First-principles data

Bi2SeTe2, two-dimensional (2D) nanosheet; LDA; ionization energy 5.5 eV
MnVP2 in P-3m1, #164; r2SCAN; magnetic moment 0.5 μB per atom
ScNbO4 in P-4m2; PBE; volume 11 Å³ per atom
GdCuSn in P6_3mc, #186; PBE (remark: doubtful); density of states within about 0.2 eV of the Fermi level 0.179 states/eV per atom; spin polarisation near the Fermi level 18.56 %
cubic AlP, on the lattice of GaP; PW91; computed band gap 1.6 eV; vs expt.: unstrained AlP (F-43m): band gap = 2.45 eV (300 K, indirect absorption edge)
CoPt2Ni in I-4m2, #119; r2SCAN; magnetic moment 0.9 μB per atom
In6GaP5As2 in I4mm, #107; LAK (remark: doubtful: it includes the strain energy of another functional's geometry); formation energy 0.0 eV per atom
In4AlPSb4 in P4mm, #99, at 8 GPa; LDA (remark: doubtful); density of states within about 0.2 eV of the Fermi level 0.478 states/eV per atom
Ti2SiGe in Pmmm, #47; PBEsol; formation energy -0.6 eV per atom
FePtPdNi in Pmmm, #47; PBEsol; magnetic moment 1.2 μB per atom
La2ScFeO6 in R-3, #148, at 20 GPa; mBJ; magnetic moment 0.1 μB per atom
Co2HfWO8 in Amm2, #38; PBE (remark: not the ground state); volume 14 Å³ per atom
CdCl2, two-dimensional (2D) nanosheet, +1% biaxial strain in its plane; vdW-DF2; electron affinity 4.9 eV
GeSi3 in Fmm2, -1.5% uniaxial strain along [001], other dimensions held; GFN1-xTB (tight binding) (remark: without LO-TO splitting); highest zone-center phonon 458 cm⁻¹; vs expt.: Si0.75Ge0.25 (diamond-type random alloy, Fd-3m): highest zone-centre phonon = 502 cm⁻¹ (film, 300 K, Raman scattering)
VFe2Hf in Fm-3m, #225; TPSS; formation energy -0.2 eV per atom
ZrNbCSi in R3m, #160; r2SCAN; density of states within about 0.2 eV of the Fermi level 0.684 states/eV per atom; mean Fermi velocity 3.524 10⁵ m/s